{"formula": "FeCu3", "sg": "P4/mmm", "xc": "WC", "net spin moment [Bohr magnetons per atom]": 0.66}
{"formula": "MnFe4Co3", "sg": "Pm", "xc": "PBEsol", "net spin moment [Bohr magnetons per atom]": 2.16}
{"formula": "post-perovskite CaIrO3", "xc": "HSE03", "remark": "doubtful", "net spin moment [Bohr magnetons per atom]": 0.20, "experimental value": "saturation moment per atom 0.008 μB (polycrystal, 5 K, SQUID magnetometry)"}
{"formula": "CuCo2Ni", "sg": "Pmm2", "case": "+3.38% shear strain between [100] and [001]", "xc": "PBE", "net spin moment [Bohr magnetons per atom]": 1.02}
{"formula": "NiZnPCl", "case": "two-dimensional crystal", "xc": "PBEsol", "net spin moment [Bohr magnetons per atom]": 0.41}
{"formula": "MnSeTe", "sg": "P2_1/c", "case": "+1.2% uniaxial deformation along [001]", "xc": "PBEsol", "net spin moment [Bohr magnetons per atom]": 0.33}
{"formula": "AgFeC2O6", "sg": "R-3", "case": "-1% uniaxial deformation along [0001]", "xc": "revPBE", "remark": "not the ground state", "net spin moment [Bohr magnetons per atom]": 0.50}
{"formula": "NaTiNI", "sg": "R3m", "xc": "r2SCAN", "net spin moment [Bohr magnetons per atom]": 0.25}